Ag7In3 [P3m1], +1.6% [0001] uniaxial strain, lateral dimensions fixed by GGA-PBE → computed band gap 0.0 eV
Pb5Zr3Hf2O15 [R3m] by DFT-LDA → computed band gap 2.9 eV
Pb2TiSnO6 [I4mm], -1.5% biaxial strain in the (001) plane by r²SCAN → computed band gap 2.9 eV
YScSb4 [Amm2], under 0.5 GPa by GGA-PBE → computed band gap 0.0 eV
ZrTi3O8 [P-4m2] by HSE → computed band gap 3.6 eV
rutile HfO2, +3% biaxial (001) strain at constant perpendicular cell length by HSE06@PBE → computed band gap 5.5 eV; vs measured: unstrained HfO2 (amorphous): band gap = 5.7 eV (electron energy loss spectroscopy)
WMoSe4 [P-6m2], biaxially strained by -1% in the (0001) plane by rev-vdW-DF2 → computed band gap 0.9 eV; vs measured: Mo0.5W0.5Se2 (monolayer, P63/mmc): optical gap = 1.65 eV (monolayer, 12 K, photoluminescence)
cubic MgO2, biaxially strained by +1% in the (110) plane by LAK → computed band gap 4.7 eV; vs measured: MgO2 (Pa-3): optical gap = 4.41 eV (nanostructure, UV-Vis absorption)
GeS, two-dimensional (2D) nanosheet by PBE0@PBE → computed band gap 3.1 eV
Sn3N4 [P31c] by HSE06@PBE → computed band gap 1.4 eV; vs measured: Sn3N4 (γ, spinel, Fd-3m): band gap = 1.6 eV (direct, approximate)
SiCO4 [P21] by HSE06@PBE → computed band gap 8.5 eV
InAl5As6 [P3m1], +1.2% shear strain between [1-100] and [11-20] by HSE06@PBE → computed band gap 1.5 eV
S [P3121], +0.75% biaxial strain in the (0001) plane by r2SCAN+D4 → computed band gap 2.3 eV; vs measured: unstrained S (Fddd): band gap = 2.65 eV (298 K)
Ag5AuSn2 [Pm] by r²SCAN → computed band gap 0.0 eV
CdTiBi2 [R3m] by HSE → computed band gap 0.3 eV
B1 InN by DFT-LDA (remark: doubtful: so small a gap may close between the k-points) → computed band gap 0.1 eV; vs measured: InN (P63mc): band gap = 0.69 eV